Computed values

| compound | symmetry | system | experimental value | functional | remark | computed smallest direct gap [eV] |
|---|---|---|---|---|---|---|
| InYAl₂N₄(112̄0) surface | P3m1, no. 156 | 5.1 Å thick | - | PBE0@PBE | - | 2.523 |
| ScIn₂GaN₄ | R3̄m, no. 166 | - | - | r2SCAN0 | - | 3.464 |
| BaZrO₂(112̄0) surface | R3m, no. 160 | 5.6 Å thick | - | RPBE | doubtful: the gap is so narrow that the bands may be crossed or inverted | 0.282 |
| CsCNO | Pnma | (100) surface, 11.7 Å film | - | GGA-PBEsol | - | 4.402 |
| ordered In₀.₅Ga₀.₅N | - | (112̄0)-oriented film, slab thickness of about 8 Å, indexed in the ordered cell, In atoms nearest the surface replaced with As | - | PBE0@PBE | - | 2.753 |
| ordered HgS₀.₅Se₀.₅(112̄0) surface | P3m1, no. 156 | 8.5 Å thick | - | LAK | - | 1.237 |
| ordered Hf₀.₅Ti₀.₅O₂(100) surface | I4̄m2, no. 119 | 5.8 Å thick | - | HSEsol | - | 4.373 |
| Bi3SbTe6 | Pm | - | - | LDA (VWN) | - | 0.174 |
| InAl₂P₂As(112̄0) surface | P3m1, no. 156 | 8.0 Å thick | - | LDA | - | 1.461 |
| MgZnSSe | R3m | (11-20) surface, 4.0 Å film | - | HSE06@PBE | - | 4.035 |
| Hg2SiO4 | Fddd | - | - | PBE+D3(BJ) | - | 1.490 |
| LN-type ZnSnO₃(112̄0) surface | - | 5.4 Å thick | bulk ZnSnO3 (R3c): band gap = 3.4 eV | GGA-PBE | - | 1.166 |
| ordered Ga₀.₅Al₀.₅Sb(010) surface | Cm, no. 8 | 4.4 Å thick | - | HSE06@PBE | - | 1.899 |
| MgGeN₂ | P3m1, no. 156 | - | MgGeN2 (Pna21): band gap = 4.28 eV (film, optical transmittance) | HSE06@PBE | - | 1.386 |
| Al₄PAs₂Sb(112̄0) surface | R3m, no. 160 | 8.2 Å thick | - | AM05 | - | 1.212 |
| ordered PbSe₀.₂Te₀.₈(112̄0) surface | R3̄m, no. 166 | 4.5 Å thick | - | HSEsol | - | 1.633 |
| TlInS2-II | R-3m | (11-20) surface, 3.8 Å film | bulk TlInS2 (layered, C2/c): smallest direct gap = 2.58 eV (10 K, absorption and reflection spectroscopy) | HSE | - | 2.623 |
| polar orthorhombic HfO₂(100) surface | Pca2₁, no. 29 | 10.5 Å thick | bulk HfO2 (phase not stated): smallest direct gap = 5.9 eV | HSE06@PBE | - | 5.951 |
| GeBi2Te4 | R-3m | - | band gap = 0.2 eV (0 K) | HSEsol | - | 0.850 |
| LiF | - | - | band gap = 13.6 eV (direct) | GGA-PBEsol | - | 9.051 |
| SiCO4 | C2221 | (110) surface, 13.5 Å film | - | GGA-PBE | - | 3.159 |
| CaCl₂ | - | (111)-oriented film, ca. 8 Å thick, outermost chlorine exchanged for fluorine | - | HSE06@PBE | - | 6.675 |
| ScInGa2O6 | P-3m1 | (10-10) surface, 5.7 Å film | - | GGA-PBE | - | 2.191 |
| ordered Ge₀.₇₅Si₀.₂₅(101̄0) surface | P6₃mc, no. 186 | H-terminated 13.7 Å slab | - | HSE06@PBE | - | 1.249 |